Calculated properties

Crystal, Symmetry, Case, Method, Remark, Result, experiment
L12 InPt3, -, "(111) surface, 4.6 Å thick film", PBEsol, doubtful, density of states within about 0.2 eV of the Fermi level 1.034 states/eV per atom, -
GaLiS2, No. 122, -, HSEsol, -, volume 19 Å³/atom, GaLiS2 (Pna21): volume 20.01 Å³/atom (diffraction)